Simulation summary

Compound; Symmetry; System; Method; Remark; Result; experiment
MnFe₂; Cmmm, no. 65; -; GGA-PBE; -; longest Mn bond length in the first coordination shell 2.840 Å; -
PBr₃; P6₃, no. 173; -; rev-vdW-DF2; -; E_f -0.59 eV atom⁻¹; -
LiMnVF₆; P4₂nm, no. 102; -; MACE-MPA-0 (machine-learned potential); -; mean atomic volume 12.6 A^3/atom; volume = 11.72 Å³/atom (293 K, diffraction)
Sn₄Se₃S; Pm3̄m, no. 221; same cell size and shape as Pb₄Se₃S; optB88-vdW; -; "polycrystalline longitudinal sound velocity 3.791 km/s; vt (polycrystal) 2.240 km/s; elastic-constant Debye temperature TD 238.2 K"; -
Y₂PtZn; P4/mmm, no. 123; +1% isotropic strain within the (001) plane; GGA-PBEsol; -; mean atomic volume 21.4 A^3/atom; -
ScInGa2O6; P-3m1; -; HSE; -; computed Eg^dir 3.973 eV; -
Ba₂ZnTeO₆; Fm3̄m, no. 225; +2% isotropic strain within the (001) plane; GGA-PBE; -; "energy relative to the unstrained structure 3.447 meV per atom; mean in-plane stress σ∥ (positive = tensile) 1.790 GPa"; -
MoS₂; -; 2D sheet, uniaxial strain of -0.5% parallel to the shortest primitive vector; GGA-PBEsol; -; conduction-band effective mass 0.45 m_e; -
HfSSe; R3m, no. 160; +1% uniaxial deformation along [11̄00]; GGA-PBE; -; mean atomic volume 24.9 A^3/atom; -
Ge₂SnS₂Se; Imm2, no. 44; -; LDA; -; E_f -0.33 eV atom⁻¹; -
BaSrZr2O6; Fm-3m; at 7.5 GPa; MACE-MPA-0 (machine-learned potential); -; mean atomic volume 14.4 A^3/atom; -
ScGe₂SbTe₅; P3m1, no. 156; -1% isotropic strain within the (0001) plane; GGA-PBEsol; -; computed electronic band gap 0.41 eV; -
La₄Ni₃O₈; I4/mmm, no. 139; +2% isotropic strain within the (001) plane; GGA-PBE; -; "highest spin moment of any atom 0.594 Bohr magnetons; energy relative to the unstrained structure 10.89 meV per atom; mean in-plane stress σ∥ (positive = tensile) 6.176 GPa"; -
GeSb₂STe₃; -; 2D sheet, uniaxial strain of -0.8% parallel to the shortest primitive vector; GGA-PBEsol; doubtful; valence band maximum below the vacuum level 4.41 eV; -
CuInTe2; P4/mmm; -; LDA; -; "electronic density of states near the Fermi level (within about 0.2 eV) 0.464 states/eV per atom; Fermi velocity averaged over the Fermi surface 7.448 10⁵ m/s; relative energy E_rel (reference: I4̄2d structure) 211.4 meV per atom"; -
SrBi2O6; P-31m; -; MS2; -; orientationally averaged effective hole mass (harmonic average) 4.114 m_e; -